Compound; Symmetry; System; experimental value; Theory; Result
K1 S2 Sc1; R-3m; (10-14) face; -; DFT (r2SCAN); ionization potential 4.93 eV
Ag1 Al1 S2; P3m1; (20-21) face; -; DFT (r2SCAN); surface energy 0.40 J/m²
TlCaBr3; Cmcm; -; -; r2SCAN+rVV10; volume 31.8 Å³ per atom
Bi1 In1 Se3; R-3m; -; -; optB86b-vdW; "density 6.83 g/cm³; energy above competing phases 0 meV/atom"
O3 Si1 Zn1; Ibam; -; O3 Si1 Zn1 (C2/c): volume = 11.05 Å³/atom (diffraction); hybrid DFT (HSE06); volume 14.0 Å³ per atom
Cu8CoV7O32; Fmm2; -; -; r2SCAN+U+rVV10; "largest atomic moment 1.72 μB; magnetisation 0.00 T; lead of parallel spins over the best other order -10 meV per magnetic atom"
tetragonal CsPb2Cl5; I4/mcm; (100) surface; -; r2SCAN+rVV10; surface energy 0.31 J/m²
Li2CdGeS4; Pmn21; -; -; a calculation of effective masses (r2SCAN on HSE06+D3's structure, without spin-orbit coupling); holes' distance to the next band at their edge 0.08 eV
Cl2 Si1 Sr3; Immm; (105) face; -; r2SCAN+rVV10; surface energy 0.44 J/m²
As2 Sr1 Zn2; P-3m1; -; -; r2SCAN+rVV10; net magnetic moment 0.00 μB per atom
Bi2W2O9; Pbcn; neutral W vacancy, W-rich; -; DFT (r2SCAN); formation energy 13.29 eV
ordered Hf₀.₂₅Zr₀.₇₅O₂; P1; Ta at the Zr position (Ta_Zr); -; the study of a defect in HSE06 (on r2SCAN's structures); "defect's donor level by HSE06, below the conduction-band bottom 0.97 eV; defect's acceptor level by HSE06, above the valence-band top 5.05 eV; defect's deepest level by HSE06, from the nearer band edge 0.97 eV"